{"compound": "PbCl2-type calcium fluoride", "system": "Bi incorporated on the Ca sublattice, 1-in-8 replacement", "method": "rSCAN", "total spin moment ms of the cell [μ_B]": 1, "maximum local spin moment [μ_B]": 0.614}
{"compound": "(110) zinc-blende cadmium selenide surface", "space_group": "F-43m, #216", "system": "6.6 Å thick", "method": "DFT (PBE)", "electron affinity (EA) [eV]": 4.19, "measured": "CdSe (P63mc): electron affinity = 4.95 eV (approximate value)"}
{"compound": "WN", "space_group": "P63mc", "system": "(10-10) surface, 5.0 Å film", "method": "DFT (PBEsol)", "nearest-neighbor distance averaged over all atoms [angstrom]": 1.912, "extent of the slab's atomic coordinates along the surface normal [angstrom]": 3.463, "minimum distance between any two atoms [angstrom]": 1.912}
{"compound": "rock-salt sodium bromide", "method": "PBEsol+D3(BJ)", "bulk modulus B [GPa]": 27, "measured": "bulk modulus = 19.9 GPa (NaCl structure, 298 K, adiabatic)"}
{"compound": "CoNi2Si6", "space_group": "Immm, #71", "system": "Cu incorporated on the Si sublattice (next to 2 Co and 2 Ni), 1-in-24 replacement", "method": "DFT (PBEsol)", "density of states within about 0.4 eV of the Fermi energy [states/eV per atom]": 0.210}
{"compound": "Mg3Au", "system": "slab model of the (0001) surface, approximately 8 Å thick, with Ag on the outermost Mg sites", "method": "LDA+SOC", "density of states within about 0.2 eV of the Fermi energy [states/eV per atom]": 0.422}
{"compound": "ZrO2 (zirconium dioxide)", "space_group": "Pbcn, #60", "system": "neutral vacancy on the Zr sublattice, zirconium-rich, 24 atoms/cell", "method": "DFT (PBE)", "energy of formation [eV]": 16.77}
{"compound": "Hf2TiGeO8", "space_group": "P2", "method": "WC", "computed bandgap [eV]": 2.88}
{"compound": "galena (PbS)", "space_group": "Fm-3m", "system": "(001) surface, 17.7 Å film", "method": "DFT (PBEsol)", "E_surf [J/m^2]": 0.23}
{"compound": "brucite MgH2O2", "space_group": "P-3m1, #164", "method": "PBE+D3(BJ)", "average volume per atom [A^3/atom]": 8.0, "measured": "volume = 8.15 Å³/atom (diffraction)"}
{"compound": "(001) Co2GeSi surface", "space_group": "P21, #4", "system": "4.5 Å thick", "method": "DFT-LDA", "remark": "doubtful: it includes the strain energy of another functional's geometry", "E_surf [J/m^2]": 2.29}
{"compound": "γ-Si3N4", "space_group": "Fd-3m", "system": "Ga substituting for Si (4-fold site), 1 in 12", "method": "SevenNet-l3i5 (machine-learned potential)", "substitution energy [eV]": 2.21}
{"compound": "NbSeTe", "space_group": "P3m1, #156", "system": "neutral vacancy on the Se sublattice (site 3 of 4), 36-atom simulation cell, with respect to the elemental phases", "method": "PET-OMAD-S (machine-learned potential)", "remark": "doubtful: it includes the strain energy of another functional's geometry", "energy of formation [eV]": 3.11}
{"compound": "C49 HfSi2", "space_group": "Cmcm", "system": "neutral O interstitial, 30-atom cell, Hf-rich", "method": "DFT (PBEsol)", "energy of formation [eV]": -1.27}
{"compound": "CdInAlO4", "space_group": "R3m, #160", "system": "Pb incorporated on the Al sublattice, 1-in-4 replacement", "method": "MACE-MPA-0+D3(BJ) (machine-learned potential)", "substitution energy [eV]": 5.53}
{"compound": "ZrGeS3Se", "space_group": "P3m1, #156", "system": "P incorporated on the S sublattice (site 2 of 3), 16.7% P doping", "method": "DFT-LDA", "density of states within about 0.4 eV of the Fermi energy [states/eV per atom]": 0.294}
{"compound": "Hf4CN3", "space_group": "R-3m, #166", "system": "P incorporated on the N sublattice (site 1 of 2), 1-in-12 replacement", "method": "DFT (PBEsol)", "substitution energy [eV]": 3.37}
{"compound": "ScAlO3 (scandium aluminate)", "space_group": "R32, #155", "system": "neutral antisite Sc on the Al sublattice, 40-atom simulation cell, with respect to the elemental phases", "method": "r2SCAN+rVV10", "remark": "doubtful: it includes the strain energy of another functional's geometry", "energy of formation [eV]": -1.28}
{"compound": "(11-20) AlGaMgO4 surface", "space_group": "R3m, #160", "system": "6.3 Å thick", "method": "MS2", "electron affinity (EA) [eV]": 3.42}
{"compound": "(010) InGaN2 surface", "space_group": "Pmc21, #26", "system": "11.7 Å thick", "method": "PBE+D3", "computed bandgap [eV]": 0.58, "measured": "In0.5Ga0.5N (alloy, wurtzite, P63mc): band gap = 1.75 eV (film, 295 K, optical absorption)"}
{"compound": "Sn2SiGe3N8", "space_group": "Pm, #6", "method": "PET-OMAD-S (machine-learned potential)", "average volume per atom [A^3/atom]": 13.4}
{"compound": "hexagonal-diamond Ge", "space_group": "P63/mmc", "system": "(10-10) surface, 6.9 Å film, hydrogen-capped", "method": "DFT (PBEsol)", "z_max − z_min of the non-H nuclei in the slab [angstrom]": 4.519, "minimum interatomic distance excluding H atoms [angstrom]": 2.438}
{"compound": "TeSe3", "space_group": "Cmmm, #65", "method": "rev-vdW-DF2", "average volume per atom [A^3/atom]": 25.4}
{"compound": "rutile GeO2", "space_group": "P42/mnm", "system": "(100) surface, 6.6 Å film", "method": "HSE03", "electron affinity (EA) [eV]": 5.76}